DFT-r2SCAN predicts that cadmium tin diarsenide (CdSnAs2) (space group P-4m2, #115) has a lattice constant a of 4.276 Å, a lattice constant c of 6.209 Å, a density of 5.572 g/cm³, a mean distance to the nearest neighbour of 2.640 Å and a mean distance from Sn to its 4 nearest neighbours of 2.646 Å. Measurements on CdSnAs2 (chalcopyrite, I-42d) find a density of 5.72 g/cm³. DFT-PBEsol gives intermetallic Mg4Ce2PtNi (space group Pm, #6) a lattice constant a of 4.078 Å, a lattice constant b of 8.356 Å, a lattice constant c of 5.373 Å, a density of 6.191 g/cm³, a mean distance to the nearest neighbour of 2.773 Å and a mean distance from Ni to its 9 nearest neighbours of 2.787 Å. DFT-HSE06 gives Al_Ta in baddeleyite-type TaNO (1 in 8) a lattice constant a of 5.016 Å, a lattice constant b of 4.897 Å, a lattice constant c of 5.247 Å, a mean distance from the doped site to its 7 nearest neighbours of 2.034 Å and a change in volume per atom of -0.153 %. DFT-r2SCAN gives Ru substituting for Ir in Ir2CoGa4 (space group R-3m) (1 in 8) a lattice constant a of 4.188 Å, a lattice constant c of 20.03 Å, a mean distance from the doped site to its 11 nearest neighbours of 2.631 Å and a change in volume per atom of -0.190 %. DFT-r2SCAN predicts that CsHPtF6 (space group C2, #5) has a lattice constant a of 8.024 Å and a lattice constant c of 4.823 Å. DFT-HSE06 predicts that LuH2O2Cl (space group P21/m, #11) has a lattice constant a of 6.238 Å, a lattice constant b of 3.515 Å, a lattice constant c of 6.618 Å, a density of 5.769 g/cm³, a mean distance to the nearest neighbour of 1.450 Å and a β of the conventional cell of 104.2 °. Experiment gives LuH2O2Cl (P21/m) a = 6.184, b = 3.513, c = 6.551 Å (single crystal, 140 K, single-crystal X-ray diffraction, on the paper's own axes). DFT-r2SCAN gives intermetallic MgZrRuRh (space group P4mm, #99) a lattice constant a of 3.214 Å and a lattice constant c of 6.266 Å. DFT-r2SCAN predicts that Sn3Ge2Si7 (space group Cm, #8) has a lattice constant a of 13.43 Å, a lattice constant b of 4.049 Å and a lattice constant c of 11.56 Å. DFT-r2SCAN predicts that Ni_Cu (site 1 of 2) in intermetallic LaCu6In6 (space group C2/m, #12) (1 in 12) has a lattice constant a of 10.68 Å, a lattice constant b of 9.345 Å, a lattice constant c of 5.397 Å, a mean distance from the doped site to its 10 nearest neighbours of 2.754 Å and a change in volume per atom of -0.559 %. DFT-r2SCAN gives Bi_Sn (next to 3 Cu and 3 Ni) in intermetallic Ni2AuCuSn4 (space group P-3m1, #164) (1 in 16) a lattice constant a of 4.081 Å, a lattice constant c of 10.42 Å, a mean distance from the doped site to its 6 nearest neighbours of 2.717 Å and a change in volume per atom of 0.830 %. DFT-r2SCAN gives the lanthanum platinum germanide La3Pt3Ge (space group P-1, #2) a lattice constant a of 4.254 Å, a lattice constant b of 5.963 Å, a lattice constant c of 14.34 Å, a density of 10.62 g/cm³, a mean distance to the nearest neighbour of 2.850 Å and a shortest distance between two atoms of 2.497 Å. DFT-HSE06 predicts that ordered In0.6Ga0.4N (space group Imm2, #44) has a lattice constant a of 3.371 Å, a lattice constant b of 16.90 Å and a lattice constant c of 4.811 Å. DFT-r2SCAN predicts that intermetallic MnFe2Ni (space group P3m1, #156) has a lattice constant a of 2.602 Å and a lattice constant c of 8.420 Å. DFT-PBEsol gives intermetallic PtNi3 (space group R-3m, #166) a lattice constant a of 2.599 Å, a lattice constant c of 24.40 Å, a density of 12.96 g/cm³, a mean distance to the nearest neighbour of 2.472 Å and a shortest distance between two atoms of 2.430 Å. DFT-r2SCAN gives N_O (next to 4 Ga) in magnesium gallium oxide MgGa5O8 (space group F-43m, #216) (6.25% N) a lattice constant a of 8.385 Å, a mean distance from the doped site to its 4 nearest neighbours of 1.944 Å and a change in volume per atom of -1.639 %. DFT-PBEsol predicts that intermetallic Ag7Al3 (space group P-1, #2) has a lattice constant a of 4.083 Å, a lattice constant b of 5.639 Å, a lattice constant c of 7.502 Å, a density of 8.599 g/cm³, a mean distance to the nearest neighbour of 2.764 Å and a shortest distance between two atoms of 2.737 Å.